SiGeS4 in I-4, under biaxial strain of -3% in the (100) plane by r2SCAN meta-GGA -> mean electron effective mass 0.83 electron masses
GaAlPt2Ir2Ca4 in C2 by DFT (PBEsol) -> mean distance from the Pt site to its 3 nearest neighbours 2.600 Å
BaSiP2O8 in C2/m, (001) biaxial strain, ε_∥ = -2.4%, ε_⊥ = 0 by DFT (PBEsol) -> energy relative to the unstrained cell 14.62 meV/atom, mean in-plane stress, positive in tension -7.686 GPa
magnesium orthogermanate in I4/mmm by r2SCAN meta-GGA -> calculated band gap 3.39 eV [lab value: Mg2GeO4 (spinel, Fd-3m): optical gap 5.1 eV (film, spectroscopic ellipsometry)]
sodium octafluorotantalate in C2/c, under biaxial strain of -2% in the (100) plane by DFT-LDA -> calculated band gap 4.89 eV
SiC in P3m1 by HSE06 hybrid DFT (remark: doubtful: it includes the strain energy of another functional's geometry) -> formation energy -0.31 eV per atom [lab value: SiC (phase not stated): formation enthalpy -65.3 kJ/mol (298 K, marked uncertain)]
Ga2CoIr2FeHf2 in P-4m2 by PBEsol+SOC -> density of states within about 0.2 eV of the Fermi level 0.349 states/eV per atom, largest spin moment on one atom 0.933 μB, largest orbital moment on one atom, in size 0.027 μB
InAl2AsSb2 in Cm by DFT-LDA -> volume 28.1 Å³ per atom
Rb2BaSn2Se4 in C2/m by HSE06 hybrid DFT -> lattice constant a 18.64 Å, lattice constant b 4.310 Å, lattice constant c 8.905 Å, density 4.508 g/cm³, mean distance to the nearest neighbour 2.927 Å, β of the conventional cell 117.5 °
Zn8Se3Te5 in P3m1 by SevenNet-0 (machine-learned potential) -> formation energy -0.56 eV per atom
Sn2PbMgSe4 in P2/m by MACE-MPA-0 (machine-learned potential) -> formation energy -0.62 eV per atom
SnZrSr2O6 in P4/mmm by DD-PBE0 -> calculated band gap 4.87 eV
TaNiSr2O6 in Fm-3m, magnetic ordering: ferromagnetic by r2SCAN+rVV10 -> net magnetic moment 0.10 μB per atom
LuNaTe2 in P-6m2 by r2SCAN meta-GGA -> formation energy -1.18 eV per atom
Ti8Al4CN3 in P-3m1, -3% uniaxial strain along [1-100] by DFT (PBEsol) -> calculated band gap 0.00 eV
CuAl in Pm-3m by DFT (PBEsol) (remark: doubtful: the cell is unstable against strain in DFT) -> elastic constant C11 117.2 GPa, elastic constant C12 138.5 GPa, elastic constant C44 54.37 GPa
Sn2Rh2YMg in P-3m1, cell parameters taken from MgYRh2Ge2 by DFT (PBEsol) -> bulk modulus 175 GPa
C12H12N2Te2 in P-1, uniaxial strain ∥ [001]: -1.5% by r2SCAN+rVV10 -> volume 11.2 Å³ per atom [lab value: unstrained C12H12N2Te2 (P-1): volume 11.63 Å³/atom (93 K, diffraction)]
HfTa2Si2C5 in R3m by PET-OMAD-S (machine-learned potential) -> shear modulus (Hill average) 72.43 GPa, Young's modulus (Hill average) 193.0 GPa, elastic constant C11 321.7 GPa, elastic constant C12 115.3 GPa, elastic constant C13 127.9 GPa, elastic constant C33 345.4 GPa
GaPu in Pm-3m by WC -> net magnetic moment 2.78 μB per atom
V3CaO8 in P2_1/m by DFT (PBEsol) -> largest spin moment on one atom 0.524 μB
CaBaAsBr in R-3m by DFT (PBEsol) -> volume 33.6 Å³ per atom
Ta2SiGe3 in C2 by DFT-LDA (remark: doubtful: it includes the strain energy of another functional's geometry) -> formation energy -0.29 eV per atom
WY2 in I4/mmm by r2SCAN+SOC -> volume 26.5 Å³ per atom
C6H14N2Te10 in P-1, uniaxial strain ∥ [100]: -1.6% by rVV10 -> lattice constant a 5.911 Å, lattice constant b 9.290 Å, lattice constant c 11.37 Å, density 4.058 g/cm³, mean distance to the nearest neighbour 1.527 Å, shortest distance from H to its first shell of neighbours 1.101 Å
stishovite (silicon(IV) oxide) in P4_2/mnm by HSE06 hybrid DFT -> formation energy -2.80 eV per atom [lab value: formation enthalpy -874.4 kJ/mol, or -3.0207 eV/atom (stishovite, 298 K)]
Ba2Zn2GeSn in P-6m2, -1.5% uniaxial strain along [0001] by HSE06 hybrid DFT -> calculated band gap 0.00 eV
TaHf2Se6 in C2/m by r2SCAN+D3(BJ) -> density 7.620 g/cm³, mean distance to the nearest neighbour 2.623 Å, lattice constant a 16.52 Å, lattice constant b 3.651 Å, lattice constant c 7.627 Å, β of the conventional cell 106.6 °
CaMgZnSi2 in I-4m2, on the lattice of CaAgZnSi2 by r2SCAN meta-GGA -> calculated band gap 0.00 eV
GaSb3S2Se2Te2 in Cm by B3LYP -> calculated smallest direct gap 1.230 eV
Ta2ZrSiC4 in P3m1 by HISS -> elastic constant C33 281.3 GPa, elastic constant C44 55.70 GPa, Poisson's ratio (Hill average) 0.342, longitudinal speed of sound in a polycrystal 5.991 km/s, transverse speed of sound in a polycrystal 2.939 km/s, elastic Debye temperature 413.2 K
Zn5MgSe2Te4 in P3m1, uniaxial strain ∥ [1-100]: +1.5% by PET-OMat-S (machine-learned potential) -> energy relative to the unstrained cell 1.107 meV/atom, uniaxial stress, positive in tension 0.824 GPa